* rhombohedral HfYN₂ (R3̄m), (112̄0) facet, t_film = 8.2 Å: r2SCAN+SOC surface energy per unit area 2.63 J/m^2
* rhombohedral NiTeO₂ (R3̄m), point defect C_O, on 1 of 16 sublattice sites: PBEsol (remark: doubtful) substitutional energy 3.79 eV
* sinoite (disilicon dinitride oxide), vanadium-for-Si substitution, on 1 of 16 sublattice sites: PBEsol+SOC M_tot per cell 1 Bohr magnetons, maximum spin magnetic moment on a single atom 0.922 Bohr magnetons, largest magnitude of the atomic orbital moment μ_L 0.017 Bohr magnetons
* monoclinic Pb₅SnSeTe₂S₃ (Pm): r2SCAN-L (remark: doubtful: it includes the strain energy of another functional's geometry) enthalpy of formation -0.55 eV atom⁻¹
* double perovskite WMnCa₂O₆, neutral point defect Va_O (next to 1 Ca, 1 Mn and 1 W), supercell of 40 atoms: r2SCAN (remark: not the ground state; doubtful) computed widest DOS gap near the Fermi level E_F 0.410 eV, computed HOMO-LUMO gap 0.410 eV
* FeGaAl (I4mm), (110) surface, 10.7 Å film: MGGAC computed band gap 0.00 eV
* triclinic AlIn₃Cu₄Se₈ (P1), point defect Ge_In (site 3 of 3), on 1 of 6 sublattice sites: r2SCAN computed widest DOS gap near the Fermi level E_F 0.390 eV, computed HOMO-LUMO gap 0.000 eV; vs expt.: CuIn0.75Al0.25Se2 (alloy, I-42d): band gap 1.2 eV (film, optical transmission)
* orthorhombic WHfSi (Pnma): AM05 density of states within about 0.4 eV of the Fermi energy 0.404 states/eV per atom
* tetragonal V₅S₄ (I4/m), (1 0 1) facet, t_film = 5.9 Å: HSE06 density of states within about 0.2 eV of the Fermi energy 0.336 states/eV per atom
* hexagonal InAgTi (P6₃/mmc), (112̄0) facet, t_film = 7.0 Å: r2SCAN workfunction 4.52 eV
* tetragonal MoGeSi (P4/mmm), (1 1 0) facet, t_film = 9.2 Å: TM (remark: doubtful: it includes the strain energy of another functional's geometry) surface energy per unit area 2.40 J/m^2
* tetragonal Ga₅Ni₄Ru (P4/mmm), (1 1 0) facet, t_film = 4.2 Å: r2SCAN+rVV10 surface energy per unit area 1.66 J/m^2
* tetragonal MoW₄Nb₅ (P4/mmm), (1 1 0) facet, t_film = 4.5 Å: r2SCAN (remark: doubtful) density of states within about 0.2 eV of the Fermi energy 1.457 states/eV per atom
* tetragonal Zn₂Hg₂CdSe₅ (I4̄m2), (1 0 0) facet, t_film = 8.3 Å: LDA ionization potential 5.50 eV
* cubic ZnIrMnTi (F4̄3m), (1 1 0) facet, t_film = 4.2 Å: PBEsol+SOC (remark: doubtful) workfunction 4.22 eV
* tetragonal Zn₃CoTi₄ (P4/mmm): HSE06 computed band gap 0.00 eV
* ZrNb5N6 (P-6m2), C substituting for N (site 1 of 3), 1 in 24: HSE06 density of states within about 0.4 eV of the Fermi energy 0.175 states/eV per atom
* rhombohedral CuGeAsSe (R3m), (112̄0) facet, t_film = 3.9 Å: r2SCAN+SOC (remark: doubtful: it includes the strain energy of another functional's geometry) surface energy per unit area 0.44 J/m^2
* rhombohedral AcCsS₂ (R3m): PET-MAD-S 1.6 (machine-learned potential) C44 14.70 GPa, isotropic Poisson ratio (VRH) 0.271, polycrystalline P-wave velocity 3.471 km/s, polycrystalline transverse sound velocity 1.945 km/s, elastic Debye temperature θ_D 197.5 K
* trigonal BiSn₃Cu₂Au₂ (P3m1), neutral point defect Sn_Au (next to 3 Bi, 2 Cu and 3 Sn), supercell of 32 atoms: r2SCAN density of states within about 0.4 eV of the Fermi energy 0.396 states/eV per atom
* Sc3Pt2, (10-10) film, about 12 Å thick: vdW-DF3-opt2 workfunction 4.01 eV
* ZrTaW2C4 (P21/m), (001) surface, 9.0 Å film: r2SCAN+SOC density of states within about 0.2 eV of the Fermi energy 0.395 states/eV per atom
* LiBaBi (P63/mmc), (11-20) surface, 12.4 Å film: vdW-DF-cx surface energy per unit area 0.83 J/m^2
* hexagonal NiLaP (P6₃/mmc), point defect Se_P, on 1 of 12 sublattice sites: HSE06 density of states within about 0.4 eV of the Fermi energy 0.343 states/eV per atom
* tetragonal TiCu₂MgS₄ (I4̄): mBJ computed band gap 1.09 eV
* TaMo3Se6Te2 (P1), neutral Se vacancy (site 5 of 6), 24-atom cell: HSE06 density of states within about 0.4 eV of the Fermi energy 0.078 states/eV per atom
* monoclinic ZnCu₂SiSSe₃ (Cm): HSEsol computed band gap 1.70 eV
* rhombohedral Zn₄HgCd₃Te₈ (R3m), point defect Ga_Zn (site 2 of 4), on 1 of 12 sublattice sites: r2SCAN+D3(BJ)-ATM (remark: doubtful: the moment doesn't fit the electron count, so bands are partly filled on this k-mesh) M_tot per cell 0.875 Bohr magnetons, maximum spin magnetic moment on a single atom 0.187 Bohr magnetons
* monoclinic CsSnCl3 (P21/c), (001) surface, 7.7 Å film: r2SCAN ionization potential 5.92 eV; vs expt.: CsSnCl3 (Pm-3m): ionisation energy 6.44 eV (film, UPS aligned with DFT DOS)
* Cd3ZnSe4 (Amm2), In substituting for Cd (site 2 of 2), 1 in 12: r2SCAN lattice parameter along the a axis 4.253 Å, cell parameter along the b axis 8.549 Å, c 12.12 Å, average distance from the impurity site to the 4 nearest atoms 2.687 Å, change in cell volume per atom 1.130 %
* ScPd2Cu (Fmmm): PBEsol density of states within about 0.4 eV of the Fermi energy 0.333 states/eV per atom
* L12 FeNi₃, point defect Hf_Fe, on 1 of 8 sublattice sites: r2SCAN lattice parameter along the a axis 3.541 Å, average distance from the impurity site to the 12 nearest atoms 2.575 Å, change in cell volume per atom 2.350 %